Calculated properties

[HSE] Ti2MoAlC2 (P63mc), neutral Al vacancy, 48-atom cell, from the pure elements (remark: doubtful: it includes the strain energy of another functional's geometry): formation energy E_f = 3.39 eV
[r2SCAN+SOC] La4Ag3Sn(100) (I4/mmm, #139), slab thickness = 5.4 Å: D(E) averaged from about 0.2 eV below to about 0.2 eV above EF = 1.283 states/eV per atom
[optB86b-vdW] SnSi3C (C2/m, #12), point defect V_Si^{×} (next to 1 C), 30-atom supercell, referenced to the pure elements (remark: doubtful: it includes the strain energy of another functional's geometry): formation energy E_f = -1.54 eV
[LDA] TiFe2Rh, thin (110)-oriented layer, approximately 8 Å thick, with Mn on the outermost Fe sites: D(E) averaged from about 0.2 eV below to about 0.2 eV above EF = 1.009 states/eV per atom, spin polarization around the Fermi energy = -26.82 %, largest local magnetic moment (spin contribution) = 3.169 μ_B
[PBEsol+DMFT] BaMnIrAs2(100) (I-4m2, #119), slab thickness = 3.9 Å (remark: not the ground state): highest long-lived on-site d-electron moment in the paramagnetic (PM) phase = 3.854 μ_B, max. instantaneous d moment = 3.950 μ_B
[vdW-DF2] PdNi2(10-10) (P-3m1, #164), slab thickness = 4.5 Å: magnetic moment per atom = 0.56 μ_B/atom
[optB88-vdW] Hf4TaSe10 (P-3m1, #164): D(E) averaged from about 0.4 eV below to about 0.4 eV above EF = 0.207 states/eV per atom
[PET-OMat-S (machine-learned potential)] PtCoNi6 (Pmm2, #25): cell volume per atom = 11.5 A^3/atom
[GGA-PBEsol] Ga5AlN5As (Cm, #8): D(E) averaged from about 0.4 eV below to about 0.4 eV above EF = 0.047 states/eV per atom
[r²SCAN] Pb4SSe2Te(001) (C2/m, #12), slab thickness = 14.2 Å: electron affinity = 4.11 eV
[r2SCAN-L] Ti3VCN3 (R3m, #160): D(E) averaged from about 0.4 eV below to about 0.4 eV above EF = 0.451 states/eV per atom
[r²SCAN] Y2Pt4InGa(10-10) (P-3m1, #164), slab thickness = 11.5 Å: D(E) averaged from about 0.2 eV below to about 0.2 eV above EF = 0.487 states/eV per atom
[r²SCAN] CdHg6SeTe2S4 (Cm, #8): cell volume per atom = 28.9 A^3/atom
[r²SCAN] Sc5As3 (P6_3/mcm, #193), point defect V_As^{×}, 32-atom supercell, As-rich conditions: formation energy E_f = 4.60 eV
[PET-OMat-S (machine-learned potential)] LaCo2As2 (I4/mmm, #139): cell volume per atom = 17.4 A^3/atom [expt.: volume = 17.21 Å³/atom (298 K, diffraction)]
[mBEEF] CsRb4Br5(110) (I4/mmm, #139), slab thickness = 10.4 Å (remark: doubtful: it includes the strain energy of another functional's geometry): surface energy σ = 0.12 J m⁻²